Calculated properties

Compound & Symmetry & Case & Theory & Remark & Result & experiment \\
\hline
Sc4Pd2CuGa & R-3m & neutral Pd-on-Sc antisite (8-fold site), 32-atom cell & DFT (r2SCAN) & - & density of states within about 0.4 eV of the Fermi level 0.616 states/eV per atom & - \\
InGaS2 & P21/m & - & PET-OMAD-S (machine-learned potential) & - & volume 26.7 Å³ per atom & - \\
MnSe & R-3m & neutral Se-on-Mn antisite (7-fold site), 24-atom cell & DFT (r2SCAN) & not the ground state & density of states within about 0.4 eV of the Fermi level 0.408 states/eV per atom; spin polarisation near the Fermi level 18.40 %; net spin moment of the cell 48.54 μB; largest spin moment on one atom 4.310 μB & - \\
KTaO$_{3}$ (potassium tantalate) & Amm2, orthorhombic & - & DFT (LDA) & - & theoretical band gap 2.04 eV & KTaO3 (perovskite, Pm-3m): band gap 3.5 eV \\
Mo2Se3Te & C2/m & sheet, 2 layers & optB88-vdW & - & hole mass (harmonic mean over directions) 1.065 m_e & - \\
BiAt & C2/m & P substituting for Bi (5-fold site), 1 in 12 & r²SCAN+D3(BJ) & - & substitution energy 1.50 eV & - \\
Hf2PdSi2 & P4/mbm & Zr substituting for Hf, 1 in 12 & DFT (r2SCAN) & - & substitution energy -0.19 eV & - \\
theta-Al2O3 & C2/m & - & rigid-ion Morse (force field) & - & volume 8.9 Å³ per atom & volume 9.37 Å³/atom (diffraction) \\
Ag1 In2 Sr1 & Cmcm, orthorhombic & neutral missing Sr atom, supercell size: 32 atoms, reference: pure elements & hybrid DFT (HSE06) & doubtful: it includes the strain energy of another functional's geometry & formation energy 2.27 eV & - \\
Ti3Pt2NiSi3 & Imm2 & (100) surface, 8.1 Å film & HISS & doubtful: it includes the strain energy of another functional's geometry & surface energy 2.50 J/m² & - \\
Fe1 Ni2 & P$\bar{6}$2m, hexagonal & Co incorporated on the Fe sublattice (site 1 of 2), site fraction 1/9 & DFT (r2SCAN) & - & density of states within about 0.4 eV of the Fermi level 0.800 states/eV per atom; spin polarisation near the Fermi level -66.34 %; net spin moment of the cell 37.24 μB; largest spin moment on one atom 3.049 μB & - \\
Al2C & P-3m1 & - & DFT (r2SCAN) & - & lattice constant a 3.077 Å; lattice constant c 4.483 Å & - \\
Ag1 Ti1 Zr1 & Cm, monoclinic & - & DFT (LDA) & - & density of states within about 0.4 eV of the Fermi level 0.923 states/eV per atom & - \\
ordered Hg$_{0.75}$Zn$_{0.25}$Te & R3m, rhombohedral & Ag incorporated on the Hg sublattice (site 3 of 3), site fraction 1/12 & DFT (PBEsol) & - & theoretical gap between filled and empty levels 0.000 eV & - \\
Hf4TiVN4 & Cm & - & SevenNet-0 (machine-learned potential) & - & transverse speed of sound in a polycrystal 2.586 km/s; elastic Debye temperature 367.4 K & - \\
InTe (indium monotelluride) & R$\bar{3}$m, rhombohedral & two-dimensional (2D) nanosheet, 3-layer stack & rVV10 & - & ionization potential 5.02 eV & - \\
Ba5Mg & P4/mmm & (110) surface, 9.2 Å film & DFT (PBEsol) & - & work function 2.45 eV & - \\
(11$\bar{2}$0)-oriented Cu1 Ge1 P1 S1 surface & R3m, rhombohedral & film 3.7 angstroms in thickness & DFT (PBEsol) & - & surface energy 0.55 J/m² & - \\
CdI2-type silicon disulfide & P$\bar{3}$m1, trigonal & two-dimensional (2D) nanosheet, 3-layer stack & DFT (LDA) & - & hole mass (harmonic mean over directions) 0.332 m_e & - \\
(10$\bar{1}$0)-oriented Ni2 Sb1 Sc1 surface & P6$_{3}$/mmc, hexagonal & film 3.6 angstroms in thickness & DFT (PBEsol) & - & surface energy 2.01 J/m² & - \\
(110)-oriented Ir3 Rh2 surface & I4/mmm, tetragonal & film 5.7 angstroms in thickness & DFT (PBEsol) & - & surface energy 3.13 J/m² & - \\
C2 Cd1 Co1 O6 & R$\bar{3}$, rhombohedral & neutral C antisite on the Cd site, 40 atoms/cell & hybrid DFT (HSE06) & - & mean outward shift of the defect site's first shell of neighbours -0.057 Å; largest shift of a host atom 0.759 Å & - \\
Al12 Nb1 Ta5 Ti6 & I4/mmm, tetragonal & - & BEEF-vdW & doubtful: it includes the strain energy of another functional's geometry & formation energy -0.33 eV per atom & - \\
Ge2N2O & Cmc21 & Re substituting for Ge, 25% Re & evGW@r²SCAN & - & theoretical gap between filled and empty levels 1.736 eV & - \\
Al3 Co1 Ni1 Pt1 & P4/mmm, tetragonal & Au incorporated on the Pt sublattice, site fraction 1/8 & optPBE-vdW & doubtful: it includes the strain energy of another functional's geometry & substitution energy 1.27 eV & - \\
Mg3Nb6O11 & P-3m1 & Br substituting for O (next to 1 Mg and 3 Nb), 1 in 22 & hybrid DFT (HSE06) & doubtful & net spin moment of the cell 0.500 μB; largest spin moment on one atom 0.058 μB & - \\
Cd1 Mg1 O6 Sn4 & Cm, monoclinic & neutral missing O atom (next to 1 Mg and 3 Sn), supercell size: 36 atoms, reference: pure elements & rVV10 & doubtful: the cell isn't fully relaxed & formation energy 4.36 eV & - \\
Ag1 Cu1 Na1 P1 S4 & I$\bar{4}$, tetragonal & - & BEEF-vdW & - & theoretical band gap 1.60 eV & - \\
Ru2CoNi3 & P3m1 & (11-20) surface, 3.9 Å film & DFT (PBEsol) & - & work function 4.53 eV & - \\
(001)-oriented Ag3 Au2 Mg2 surface & C2/m, monoclinic & film 12.9 angstroms in thickness & AM05 & - & density of states within about 0.2 eV of the Fermi level 0.362 states/eV per atom & - \\
(100)-oriented ordered Mg$_{0.4}$Zn$_{0.6}$S surface & I$\bar{4}$m2, tetragonal & film 5.8 angstroms in thickness & HISS & - & theoretical band gap 3.89 eV & - \\
Ba1 Pt1 Zn3 & Cmc2$_{1}$, orthorhombic & - & vdW-DF-C09 & - & density of states within about 0.2 eV of the Fermi level 0.530 states/eV per atom & - \\